Formula, Symmetry, Case, Theory, Remark, Result, experimental value
Rb2AgVSe4, Fddd, "W substituting for V, 1 in 4", HSEsol, doubtful, computed widest gap near the Fermi level 1.290 eV, -
perovskite O3VY, "Pnma, #62", -, DFT-PBEsol, -, computed widest gap near the Fermi level 1.845 eV; computed gap between filled and empty levels 0.000 eV, "band gap 1.7 eV (perovskite, single crystal, RIXS at O K edge)"
Hf2S3Se, "P3m1, #156", -, DD-r²SCANH, -, computed widest gap near the Fermi level 1.554 eV; computed gap between filled and empty levels 1.554 eV, -
cubic inverse perovskite Ca3GeO, -, -, mBEEF, -, computed widest gap near the Fermi level 0.390 eV; computed gap between filled and empty levels 0.390 eV, "Ca3GeO (Imma): optical gap 0.8 eV (from a Tauc plot for a direct gap, at room temperature, by diffuse reflectance, on a pressed powder)"
Cd2HgZn3S6, P3m1, "As substituting for S (next to 1 Hg and 3 Zn), 1 in 18", DFT-r2SCAN, "doubtful: the moment doesn't fit the electron count, so bands are partly filled on this k-mesh", computed widest gap near the Fermi level 1.210 eV; computed gap between filled and empty levels 0.000 eV, -
Bi4Mg5Sr, "P-3m1, #164", "neutral magnesium vacancy (VMg) (6-fold site), 40-atom supercell", TASK, -, computed widest gap near the Fermi level 1.628 eV; computed gap between filled and empty levels 0.000 eV, -
In2O5Ti, "Cmcm, #63", "neutral indium vacancy (VIn), 48-atom supercell", HSEsol, -, computed widest gap near the Fermi level 2.096 eV; computed gap between filled and empty levels 2.096 eV; net spin moment of the cell 3 μB; largest spin moment on one atom 0.726 μB, -
C8Si7Ti, "Cm, #8", "nitrogen atom occupying a carbon lattice site (NC) (site 6 of 8), 1-in-16 replacement", DFT-r2SCAN, "doubtful: the moment doesn't fit the electron count, so bands are partly filled on this k-mesh", computed widest gap near the Fermi level 1.897 eV; computed gap between filled and empty levels 0.000 eV, -
KRhTe2, P-3m1, "Ru substituting for Rh, 1 in 9", DFT-HSE06, "doubtful: the moment doesn't fit the electron count, so bands are partly filled on this k-mesh", computed widest gap near the Fermi level 0.940 eV; computed gap between filled and empty levels 0.000 eV; net spin moment of the cell 0.500 μB; largest spin moment on one atom 0.155 μB, -
Au4Hf2Sn4Zr, "I-42m, #121", -, DFT-r2SCAN, -, computed widest gap near the Fermi level 0.524 eV; computed gap between filled and empty levels 0.524 eV, -
Al6C3N2, "R-3m, #166", -, PBE0, -, computed widest gap near the Fermi level 1.157 eV; computed gap between filled and empty levels 1.157 eV, -
As7GaIn7Sb, "Cm, #8", "neutral indium vacancy (VIn) (site 4 of 5), 32-atom supercell", DFT-HSE06, "doubtful: a missing or small moment may come from starting with too little spin, or none", computed widest gap near the Fermi level 0.227 eV; computed gap between filled and empty levels 0.000 eV, -